First-principles data

GW (G0W0 from PBEsol) run on cubic SrTiO3, uniaxial strain ε = +2.4% along [111] finished: computed E_g^dir = 3.581 eV; vs measured: unstrained SrTiO3 (cubic perovskite, Pm-3m): smallest direct gap = 3.75 eV (Γ-Γ)
PBE+D3(BJ) run on ZnSe, +1% equibiaxial strain in (111) finished: computed E_g^dir = 1.216 eV; vs measured: unstrained ZnSe (F-43m): band gap = 2.8 eV (0 K)
HSE06@PBE run on Li2TaSbO6 (R3), at 12 GPa finished: computed E_g^dir = 5.465 eV
DFT (PBEsol) run on ordered Ga0.5Al0.5As (Cm, No. 8) finished: computed E_g^dir = 0.944 eV
PBE0@PBE run on LaYAl2O6 (P4/mmm), -1.6% uniaxial strain along [001] finished: computed E_g^dir = 5.785 eV
HSE06@PBE run on Mg2PBr (P-6m2, No. 187), shear strain of +4.5% between the [1-100] and [11-20] directions finished: computed E_g^dir = 1.582 eV
DFT (PBEsol) run on In2ScAlN4 (R3m), +0.5% biaxial strain in the (0001) plane finished: computed E_g^dir = 1.633 eV
PW91 run on BaCaHfTiO6 (I-4, No. 82), -3% equibiaxial strain in (001) finished: computed E_g^dir = 3.131 eV
HSE06@PBE run on CdZn5S6 (P3m1, No. 156) finished: computed E_g^dir = 2.530 eV
HSE06 hybrid DFT run on 2H-CuGaO2 finished: computed E_g^dir = 3.820 eV; vs measured: CuGaO2 (Pna21): band gap = 1.47 eV (powder, diffuse reflectance absorption edge)
HSE06@PBE run on Ge2SbAsTe5 (P3m1, No. 156), uniaxial strain ε = -1.6% along [1-100] (remark: doubtful: the step to a band edge, which was taken from another method's bands, may not hold here) finished: computed E_g^dir = 0.376 eV
DFT-LDA run on HfSnSi2O8 (P2, No. 3), under biaxial strain of +2% in the (010) plane, other dimensions fixed finished: computed E_g^dir = 2.910 eV
HSE06@PBE run on ordered CdS0.5Te0.5 (P-4m2, No. 115) finished: computed E_g^dir = 1.138 eV
LAK run on ordered Sn0.125Ge0.125Si0.75 (Amm2, No. 38), uniaxial strain ε = +0.8% along [010] finished: computed E_g^dir = 0.881 eV
HSE06 hybrid DFT run on MgZnO2 (P3m1) finished: computed E_g^dir = 3.395 eV; vs measured: MgZnO2 (alloy, P63mc): band gap = 4.5 eV (film)
GW (G0W0 from PBE) run on In3ScAl2N6 (P31m, No. 157), uniaxial strain ε = -2.4% along [11-20] finished: computed E_g^dir = 1.844 eV
HSE06 hybrid DFT run on ordered Si0.5Ge0.5 (R-3m, No. 166), -0.75% equibiaxial strain in (0001) finished: computed E_g^dir = 1.306 eV
HSE06@PBE run on BaPbZr2O6 (Pmm2, No. 25), +1.5% equibiaxial strain in (001) finished: computed E_g^dir = 4.777 eV
DFT (PBE) run on ScCu2GaO4 (P-3m1) finished: computed E_g^dir = 1.676 eV
HSE06@PBE run on Sn2Si3O10 (C2), on the lattice of Ge2Si3O10 finished: computed E_g^dir = 5.436 eV
PBE+D3(BJ) run on ordered GaSe0.625S0.375 (P3m1, No. 156), -3% equibiaxial strain in (0001) finished: computed E_g^dir = 1.585 eV
DFT (PBEsol) run on Pb2BiTaO6 (Amm2, No. 38) finished: computed E_g^dir = 1.773 eV
GW (G0W0 from PBE) run on BaTiO3 (Amm2, No. 38), uniaxial strain ε = +3% along [010] finished: computed E_g^dir = 4.458 eV; vs measured: unstrained BaTiO3 (P4mm): smallest direct gap = 3.05 eV (298 K, optical absorption)
PBE0@PBE run on hexagonal LaCl3, external pressure of 8 GPa finished: computed E_g^dir = 7.351 eV; vs measured: LaCl3 (P63/m) at ambient pressure: band gap = 7.0 eV
HSE06 hybrid DFT run on GeSi2O6 (C222, No. 21), under biaxial strain of -2.25% in the (001) plane, other dimensions fixed finished: computed E_g^dir = 6.742 eV
HSEsol run on ordered AlP0.5Sb0.5 (P3m1, No. 156), fixed Ga2PSb cell finished: computed E_g^dir = 0.949 eV
HSE06 hybrid DFT run on NaBiS2 (P-6m2, No. 187), fixed InBiS2 cell finished: computed E_g^dir = 1.923 eV; vs measured: NaBiS2 (alloy, Fm-3m): band gap = 1.4 eV (nanostructure, optical absorption)
HSE06 hybrid DFT run on NaFeN (P63mc, No. 186) finished: computed E_g^dir = 1.380 eV
DFT (PBE) run on ZnTe finished: computed E_g^dir = 1.063 eV; vs measured: band gap = 2.2 eV (cubic, 298 K)
PBE0 run on ScInAl4N6 (Cm, No. 8) finished: computed E_g^dir = 4.965 eV
DFT (PBE) run on wurtzite GaN (P63mc), -1.5% biaxial strain in the (0001) plane finished: computed E_g^dir = 1.757 eV; vs measured: unstrained GaN (wurtzite, P63mc): band gap = 3.42 eV (300 K)
HSE06@PBE run on ordered In0.5Ga0.5S (P-6m2, No. 187), uniaxial strain ε = -3% along [0001] finished: computed E_g^dir = 1.597 eV